Simulation summary

| crystal | symmetry | system | method | remark | result | observed |
|---|---|---|---|---|---|---|
| Nb6Mn7 | R-3m | - | AM05 | - | N(E) within ~0.4 eV of E_F 1.351 states/eV per atom | - |
| SrZnOTe | P6_3mc, hexagonal | - | DD-r2SCANH | - | calculated VBM–CBM gap 3.43 eV | - |
| Ni6Al5Si | Cmmm, orthorhombic | - | r2SCAN+rVV10 | - | average volume per atom 11.5 Å^3/atom | - |
| Nb4PbC2 | R-3m, rhombohedral | - | PET-MAD-S 1.6 (machine-learned potential) | doubtful: the cell is unstable against strain in DFT | arithmetic mean of the Voigt and Reuss shear moduli 61.93 GPa; VRH-averaged elastic modulus E 164.2 GPa; second-order elastic constant C11 266.5 GPa; second-order elastic constant C12 96.11 GPa; second-order elastic constant C13 111.3 GPa; second-order elastic constant C33 245.7 GPa | - |
| CsInI3 | R-3, rhombohedral | - | DFT-PBEsol | - | average volume per atom 43.5 Å^3/atom | - |
| vanadium(III) chloride | C2/m, monoclinic | - | DFT-PBEsol | - | calculated VBM–CBM gap 0.00 eV | VCl3 (R-3): band gap = 2.08 eV (film, 1 layer, 4.3 K, scanning tunnelling spectroscopy) |
| CdTe | P63/mmc | at 4 GPa | DFT-PBEsol | - | average volume per atom 30.1 Å^3/atom | CdTe (F-43m) at ambient pressure: volume = 34.01 Å³/atom (diffraction) |
| In3SiSn4 | Cmmm | - | AM05 | doubtful: the k-mesh, or the interpolation on it, may be too coarse | N(E) within ~0.2 eV of E_F 0.429 states/eV per atom | - |